Q: What does HSEsol give for Sb substituting for Mo in W3MoS8 (space group Imm2) (1 in 4)?
A: The computed widest gap near the Fermi level is 0.727 eV and the computed gap between filled and empty levels is 0.000 eV.
Experimentally, Mo0.25W0.75S2 (alloy, P63/mmc) has a band gap of 2.27 eV (1 layer, 300 K, scanning tunnelling spectroscopy).

Task: estimate the DFT-PBE result for the (11-20) surface of trigonal HgN2Si (space group P3m1) (t_film = 4.7 Å) (remark: doubtful: the cells may differ in a second way, such as a distortion that only some of them made, so their differences needn't come from the stated change).
Answer: surface energy -0.02 J/m²

Q: What does DFT-r2SCAN give for AuSn4 (space group C2/c)?
A: The density of states within about 0.4 eV of the Fermi level is 0.384 states/eV per atom.

Task: estimate the LDA (VWN) result for the (110) surface of Cu (t_film = 6.3 Å) (remark: doubtful: it includes the strain energy of another functional's geometry).
Answer: surface energy 2.10 J/m²
Experimentally, Cu (Fm-3m) has a mean surface energy of 1.78 J/m².

Task: estimate the DFT-PBE result for V3CrTe6 (space group R-3).
Answer: density 6.430 g/cm³, mean distance to the nearest neighbour 2.748 Å, lattice constant a 6.860 Å, lattice constant c 18.45 Å, mean distance from V to its 6 nearest neighbours 2.765 Å and mean distance from Cr to its 6 nearest neighbours 2.741 Å

Q: What does DFT-PBEsol give for the (11-20) surface of hexagonal C2SiTi (space group P6_3mc) (t_film = 6.4 Å)?
A: The electron affinity is 3.66 eV.

Q: What does PET-MAD-S 1.6 (machine-learned potential) give for monoclinic Al4GaP4Sb (space group Cm)?
A: The energy of formation is -0.55 eV per atom.

Q: What does DFT-PBE give for P substituting for Te (site 1 of 2) in Cu4SeTe3 (space group P-6m2) (1 in 12)?
A: The density of states within about 0.4 eV of the Fermi level is 0.485 states/eV per atom.

Q: What does DFT-PBEsol give for CsKAgInCl6 (space group F-43m) (remark: doubtful)?
A: The hole mass (harmonic mean over directions) is 0.594 m_e.

Task: estimate the LAK result for CsCl-type AgLi (remark: doubtful).
Answer: density of states within about 0.4 eV of the Fermi level 0.263 states/eV per atom

Q: What does DFT-PBEsol give for the (001) surface of monoclinic MgO3Si (space group C2/m) (t_film = 16.5 Å)?
A: The surface energy is 1.58 J/m².

Task: estimate the HSE06@PBE result for the (001) surface of alpha-cristobalite SiO2 (space group P41212) (5.3 Å film).
Answer: ionization potential 8.97 eV
In the lab, SiO2 (amorphous) shows an ionisation energy of 9.4 eV.